First-principles data

Crystal; Symmetry; Method; Result; measured
chromic chloride; C2/m; BEEF-vdW; "unit-cell parameter a 6.109 angstrom; lattice constant b 10.576 angstrom; c lattice constant 6.408 angstrom; ∠(a, c) 108.08 °"; a = 5.958, b = 10.333, c = 6.11 Å (powder X-ray diffraction with Si standard, on the paper's own axes)
lithium perchlorate; Pnma; r2SCAN meta-GGA; E_coh 3.02 eV/atom; -
tetragonal TlS; I4/mcm; MS2; theoretical E_gap 0.71 eV; band gap = 0.94 eV (thermal gap from electrical transport)
Zr2Co; I4/mcm; DFT-LDA; V/N 17.1 Å^3/atom; volume = 18.62 Å³/atom (diffraction)